{"compound": "Sc7In3N2", "space_group": "I4/mmm", "method": "r²SCAN", "theoretical band gap [eV]": 0.0}
{"compound": "sodium zinc platinum oxide Na2ZnPtO4", "space_group": "P2/c", "method": "G0W0 with spin-orbit coupling", "theoretical band gap [eV]": 4.0}
{"compound": "barium gold nitride Ba8AuN4", "space_group": "R-3m", "method": "r2SCAN+rVV10", "theoretical band gap [eV]": 0.0}
{"compound": "Th2S3-type Ti2O3", "space_group": "Pnma", "method": "r2SCANh", "theoretical band gap [eV]": 0.8, "measured": "Ti2O3 (corundum, R-3c): band gap = 0.2 eV (optical conductivity)"}
{"compound": "Fe2SiSe4", "space_group": "Pnma", "method": "r²SCAN", "theoretical band gap [eV]": 0.5, "measured": "band gap = 0.66 eV (olivine-type orthorhombic, diffuse reflectance spectroscopy)"}
{"compound": "PrAlGeH", "space_group": "P4/nmm", "method": "r²SCAN", "remark": "4f levels left out", "theoretical band gap [eV]": 0.0}
{"compound": "Rb2TeO3", "space_group": "C2/m", "method": "HSE", "theoretical band gap [eV]": 4.8}
{"compound": "α-MnMoO4", "space_group": "C2/m", "method": "HSE", "theoretical band gap [eV]": 3.3}
{"compound": "silver cadmium tin telluride Ag2CdSnTe4", "space_group": "I-42m", "method": "HSE", "theoretical band gap [eV]": 0.6}
{"compound": "Cd2ZnSe2S", "space_group": "Cmc21", "method": "HSE", "theoretical band gap [eV]": 2.0}
{"compound": "La-Pt-Cu compound La2PtCu3", "space_group": "Fmmm", "method": "r²SCAN", "theoretical band gap [eV]": 0.0}
{"compound": "tetragonal Fe2B", "space_group": "I4/mcm", "method": "r²SCAN", "theoretical band gap [eV]": 0.0, "measured": "band gap = 0 eV (a metal, no gap)"}
{"compound": "Re2Se3S", "space_group": "P-1", "method": "HSE", "theoretical band gap [eV]": 1.6}
{"compound": "CuMg2CoN2", "space_group": "Pmmm", "method": "r²SCAN", "theoretical band gap [eV]": 0.0}
{"compound": "magnesium gallium tin nitride MgGa2SnN4", "space_group": "I-42m", "method": "G0W0 with spin-orbit coupling", "theoretical band gap [eV]": 2.6}
{"compound": "Hf-Mn compound HfMn2", "space_group": "P63/mmc", "method": "r²SCAN", "theoretical band gap [eV]": 0.0}